hybrid DFT (HSE06) run on rhombohedral CsYSTe (#160) finished: lowest optical-branch frequency at the BZ center (negative for an imaginary mode) = 54.21 cm-1
DFT (r2SCAN) run on KSiH3 (P21/m) (remark: without LO-TO splitting) finished: highest optical phonon frequency at Γ = 1948 cm-1
DFT (LDA) run on ZrSi (Fm-3m) finished: E_form = -0.76 eV/atom [observed: ZrSi (phase not stated): formation enthalpy -155 kJ/mol (298 K)]
hybrid DFT (HSE06) run on orthorhombic Ti2AlSiGe (#44) finished: ΘD (elastic) = 553.1 K
r2SCAN+D3(BJ) run on trigonal In2Ga2STe3 (#156), -3% biaxial strain in the (0001) plane finished: atomic volume = 29.4 Å^3/atom
optPBE-vdW run on monoclinic La2YCl3 (#12) finished: atomic volume = 31.1 Å^3/atom
PBEsol+DMFT run on orthorhombic BaCu3O4 (#65), +4.5% uniaxial strain along [001], other dimensions held finished: computed band-gap energy = 0.00 eV
BEEF-vdW run on beta-SnTe, +1% uniaxial strain along [110] finished: atomic volume = 34.2 Å^3/atom [observed: unstrained SnTe (Fm-3m): volume 31.55 Å³/atom (diffraction)]
DFT (r2SCAN) run on cubic AlIn3P4 (#215), -1% uniaxial strain along [111] finished: atomic volume = 24.2 Å^3/atom
hybrid DFT (HSE06) run on monoclinic SrGa4O7 (#15), +1.6% uniaxial strain along [001] finished: computed minimum direct energy gap = 4.382 eV, E_strain = 1.691 meV per atom, σ_uniaxial (tensile > 0) = 2.371 GPa
HISS run on monoclinic CsNaCdO2 (#12) finished: computed band-gap energy = 3.18 eV
DFT (PBEsol) run on YCu2Ga3 (P6/mmm) finished: c33 = 201.2 GPa, c44 = 65.22 GPa, direction-averaged Drude plasma frequency = 5.040 eV, bare in-plane plasma frequency ωp,ab = 5.092 eV, intraband plasma frequency ωp (E ∥ c) = 4.934 eV, directionally averaged resistivity–mean free path product = 14.84 10⁻¹⁶ Ω m²
DFT (PBEsol) run on K2HfH6 (P-62m), +1.5% biaxial strain in the (0001) plane finished: static dielectric constant = 7.4
DFT (r2SCAN) run on rhombohedral Ti2PtNiGe2 (#160), -1% uniaxial strain along [0001] finished: lowest optical-branch frequency at the BZ center (negative for an imaginary mode) = 110.7 cm-1, ε∞ (isotropic average) = 19.10, long-wavelength refractive index n∞ averaged over polarisation directions = 4.370
DFT (PBEsol) run on cubic Ba6TiO8 (#225) finished: me* = 0.63 m_e
MS2 run on cubic GaNbO4 (#216) finished: atomic volume = 25.6 Å^3/atom [observed: GaNbO4 (C2): volume 12.59 Å³/atom (diffraction)]
DFT (r2SCAN) run on tetragonal CaTlN (#129) (remark: without LO-TO splitting) finished: highest optical phonon frequency at Γ = 584 cm-1
DFT (r2SCAN) run on NaCl-type ZnS finished: calculated density = 4.990 g/cm3, average nearest-neighbor distance ⟨dNN⟩ = 2.531 Å, cell length a = 5.062 Å, ⟨dNN⟩ (Zn site, 6-fold coordination) = 2.531 Å [observed: ZnS (phase not stated): density 4.1 g/cm³]
TASK run on orthorhombic Al6As5Sb (#21), at 1 GPa finished: computed minimum direct energy gap = 2.178 eV
HISS run on orthorhombic V2NiSi2 (#71) (remark: without LO-TO splitting) finished: highest optical phonon frequency at Γ = 569 cm-1
hybrid DFT (HSE06) run on monoclinic Cd3ZnSe3Te (#8), +1.5% uniaxial strain along [100] (remark: without LO-TO splitting) finished: highest optical phonon frequency at Γ = 187 cm-1
AK13 run on cubic Rb2CaMgF6 (#225) (remark: doubtful) finished: hole effective mass (harmonic mean over directions) = 4.607 m_e
PET-OMat-S (machine-learned potential) run on chalcopyrite BeGeN2 finished: atomic volume = 9.4 Å^3/atom
DFT (LDA) run on monoclinic BeCdSeTe (#9) (remark: doubtful: it includes the strain energy of another functional's geometry) finished: mixing energy relative to Be2SeTe and Cd2SeTe in the I-42d structure = 16.67 meV per atom